First-principles data

compound & symmetry & system & functional & remark & result & experiment \\
\hline
monoclinic V5MnO12 & C2/m & - & PBEsol+U & without LO-TO splitting & highest Γ-point phonon frequency 945 1/cm & - \\
BeFeSiO4 & R3 & - & r2SCAN+U & - & net magnetic moment μ 0.00 μB per atom & - \\
In2Te3S2 & C2/m & temperature: 300 & Boltzmann equation in PET-MAD, on a structure that the potential relaxed and DFT didn't & - & wave-like tunneling fraction of κ_L at room temperature from the Boltzmann transport equation with a machine learning potential 3.00 %; MLIP-BTE ratio of four-phonon to total scattering for heat-conducting modes at room temperature 16.0 %; phonon mean free path at 50% cumulative lattice thermal conductivity at room temperature (BTE, machine-learning potential) 17.2 nm; lattice thermal conductivity along the a axis at room temperature from the Boltzmann transport equation with a machine learning interatomic potential 0.77 W/m-K; MLIP-based phonon thermal conductivity in the b direction at room temperature from Boltzmann transport theory 6.09 W/m-K; lattice thermal conductivity along [001] at room temperature obtained by solving the BTE with MLIP force constants 0.51 W/m-K & - \\
tetragonal CuRhLiSb & P4/nmm & - & GGA-PBEsol & - & volume 14.4 A^3/atom & - \\
orthorhombic CuLaSi2 & Cmcm & - & r²SCAN & - & density ρ 5.73 g/cm^3; E_hull (compound itself excluded from the hull) 15 meV atom⁻¹; E_coh 4.94 eV/atom; D(E_F) 0.26 per eV per atom & - \\
monoclinic NbTiCdLiO6 & Pc & - & HSE & - & ΔH_f -2.48 eV/atom & - \\
triclinic Ga2Hg3Cu2S2Cl6 & P-1 & - & HSEsol, of the electrons alone, at long wavelengths & - & birefringence 0.681; refractive index n 2.079 & - \\
half-Heusler SnPtTh & - & temperature: 300 & HSE & - & c-axis lattice thermal conductivity at room temperature from the Boltzmann transport equation with HSE06 5.78 W/m-K & - \\
orthorhombic AlSbO4 (aluminum antimonate) & Pbcn & - & r2SCAN, quasi-harmonic to first order & - & mean linear thermal expansion coefficient at room temperature from r2SCAN 4.6 10⁻⁶/K; mean linear CTE (300–1000 K, r2SCAN) 6.4 10⁻⁶/K; Grüneisen γ (300 K, r²SCAN) 1.14; (∂P/∂T)_V at room temperature (r2SCAN) 3.19 MPa/K & - \\
Hg2GeSe4 & I-4 & - & r2SCAN+rVV10 & - & volume 26.4 A^3/atom & volume = 25.87 Å³/atom (150 K, diffraction) \\
triclinic Pb2In4Cd2Mn & P-1 & - & r²SCAN & - & shear modulus μ 12 GPa; tensile modulus 33 GPa & - \\
orthorhombic AlIn3LiGeSb3 & Pmn2_1 & - & r²SCAN & - & volume 28.8 A^3/atom & - \\
trigonal Na3C4S & P3m1 & - & r2SCAN+rVV10 & - & ΔH_f -0.41 eV/atom & - \\
triclinic Pd3Co2O9 & P-1 & - & r²SCAN & - & shear modulus μ 95 GPa; tensile modulus 247 GPa & - \\
Cs6TlGaSb4 & P21/m & (101) surface & r²SCAN & - & valence band maximum below the vacuum level 2.54 eV & - \\
(21-31)-oriented rhombohedral Au5Na3S4 surface & R-3m & - & r²SCAN & perhaps lowered by a distortion & E_surf 0.40 J m-2 & - \\
hexagonal Ba3P & P6_3/mcm & - & r2SCAN+rVV10 & - & current spin polarization (I_maj − I_min)/(I_maj + I_min) -49 %; rms Fermi velocity 2.64 10⁵ m/s; smallest unscreened plasma frequency for any polarisation direction 0.91 eV; ρ_0λ 54.4 10⁻¹⁶ Ω m²; resistivity × electron MFP, best axis 41.4 10⁻¹⁶ Ω m²; worst-axis ρλ product 147.9 10⁻¹⁶ Ω m² & - \\
SrGa5Si & P4/mmm & - & r²SCAN & - & ΔH_f 0.02 eV/atom & - \\
(01-15)-oriented rhombohedral Ta2Hf2CN3 surface & R-3m & - & r²SCAN & - & E_surf 1.80 J m-2 & - \\
orthorhombic (SF3)(BF4) (trifluorosulfonium tetrafluoroborate) & Pnma & (111) surface plane & r2SCAN+rVV10 & perhaps lowered by a distortion & E_surf 0.10 J m-2 & - \\
orthorhombic In4AsP3 & Pmn2_1 & - & r2SCAN+rVV10 & - & shear modulus μ 32 GPa; tensile modulus 83 GPa & - \\
trigonal Mo4Ga3Se10S & P321 & - & DD-r2SCANH with spin-orbit coupling & - & calculated electronic band gap 1.62 eV & - \\
tetragonal SnNb2Hf & P4_2/mmc & - & GGA-PBEsol & - & calculated electronic band gap 0.00 eV & - \\
(110)-oriented tetragonal BeZnO2 surface & I-42d & - & r²SCAN & - & E_surf 1.32 J m-2 & - \\
(001)-oriented tetragonal PtIr2TaY2Sb3 surface & I-4m2 & - & r²SCAN & may be polar & E_surf 1.30 J m-2 & - \\
NaCu3TiSe4 & Cm & - & HSE & - & net magnetic moment μ 0.00 μB per atom & - \\
tetragonal CuPbOTe & P4/nmm & - & r²SCAN & - & shear modulus μ 17 GPa; tensile modulus 41 GPa & - \\
orthorhombic GaAuS2 & Fdd2 & - & r2SCANh & - & volume 22.0 A^3/atom & - \\
cubic HfBa6O8 & Fm-3m & - & r²SCAN & - & bulk modulus 80 GPa & - \\
tetragonal Ti2Sr2O5 & P4/mmm & - & r²SCAN & - & shear modulus μ 91 GPa; tensile modulus 230 GPa & - \\
rhombohedral Ir4Li5F & R-3m & - & r2SCAN+rVV10 & - & density ρ 11.37 g/cm^3; E_hull (compound itself excluded from the hull) 31 meV atom⁻¹; E_coh 4.73 eV/atom; D(E_F) 0.47 per eV per atom & - \\
cubic BaKSb & F-43m & - & r²SCAN & - & calculated electronic band gap 1.59 eV & - \\